{"formula": "CsO4Br", "sg": "F-43m", "xc": "PBEsol+D3(BJ)", "volume [Å³ per atom]": 21.0, "observed": "CsO4Br (I41/amd): volume = 20.42 Å³/atom (diffraction)"}
{"formula": "tetragonal PtWZr6", "sg": "I4/mmm", "case": "under an applied pressure of 4.5 GPa", "xc": "PET-OMAD-S (machine-learned potential)", "volume [Å³ per atom]": 19.3}
{"formula": "hexagonal Al3CoIr2Ti3", "sg": "P-62m", "xc": "HSE06", "volume [Å³ per atom]": 14.5}
{"formula": "Al4P3As", "sg": "P-4m2", "xc": "r²SCAN", "volume [Å³ per atom]": 21.1}
{"formula": "orthorhombic AuRb3CsBr3", "sg": "Amm2", "xc": "BEEF-vdW", "volume [Å³ per atom]": 47.2}
{"formula": "rhombohedral Pb2Ge2S3Se", "sg": "R-3m", "xc": "PET-OMAD-S (machine-learned potential)", "volume [Å³ per atom]": 22.8}
{"formula": "tetragonal ZnAg2GeTe4", "sg": "I-42m", "xc": "HSE06", "volume [Å³ per atom]": 30.9}
{"formula": "CdZn5S4Se2", "sg": "P3m1", "case": "at 2 GPa", "xc": "Stillinger-Weber (force field)", "volume [Å³ per atom]": 21.1}
{"formula": "monoclinic ordered RuAl1.75In1.25", "sg": "Cm", "xc": "PET-OMAD-S (machine-learned potential)", "volume [Å³ per atom]": 18.9}
{"formula": "cubic InAu", "sg": "Pm-3m", "xc": "r²SCAN", "volume [Å³ per atom]": 20.6}
{"formula": "tetragonal Au2IrAg3", "sg": "P4/mmm", "xc": "r²SCAN", "volume [Å³ per atom]": 16.7}
{"formula": "Sc2HfGaC", "sg": "P4/mmm", "xc": "r²SCAN", "volume [Å³ per atom]": 17.5}
{"formula": "tetragonal MgNaP", "sg": "P4/nmm", "xc": "r²SCAN", "volume [Å³ per atom]": 21.1}
{"formula": "tetragonal SnRuLu", "sg": "P4/nmm", "xc": "r²SCAN", "volume [Å³ per atom]": 21.8}
{"formula": "GaAlP2", "sg": "R3m", "case": "at 4.5 GPa", "xc": "PBEsol", "volume [Å³ per atom]": 19.3}
{"formula": "tetragonal ordered In0.8Al0.2Sb", "sg": "I-4m2", "xc": "r²SCAN", "volume [Å³ per atom]": 34.0}
{"formula": "HfZrSnC", "sg": "P-3m1", "xc": "r2SCAN+SOC", "volume [Å³ per atom]": 17.7}
{"formula": "rhombohedral Al3InP2As2", "sg": "R3m", "case": "under biaxial strain of -1% in the (0001) plane", "xc": "r2SCAN0", "volume [Å³ per atom]": 22.3}
{"formula": "rhombohedral SrLi4Sb2", "sg": "R-3m", "xc": "LDA", "volume [Å³ per atom]": 21.6}
{"formula": "trigonal AlGeP", "sg": "P3m1", "xc": "r²SCAN", "volume [Å³ per atom]": 21.4}
{"formula": "orthorhombic Pt5Ta", "sg": "Cmmm", "case": "under an applied pressure of 8 GPa", "xc": "r2SCAN-L", "volume [Å³ per atom]": 15.4}
{"formula": "B2 GaCo", "case": "-1% [001] uniaxial strain", "xc": "LDA", "volume [Å³ per atom]": 11.2, "observed": "unstrained GaCo (Pm-3m): volume = 11.92 Å³/atom (diffraction)"}
{"formula": "monoclinic CdSrC2N4", "sg": "P2/m", "xc": "PET-OMAD-S (machine-learned potential)", "volume [Å³ per atom]": 14.7}
{"formula": "tetragonal HgTe", "sg": "P4_2/mnm", "case": "under biaxial strain of +1.5% in the (001) plane", "xc": "PBEsol+D3(BJ)", "volume [Å³ per atom]": 35.8, "observed": "unstrained HgTe (F-43m): volume = 34.01 Å³/atom (diffraction)"}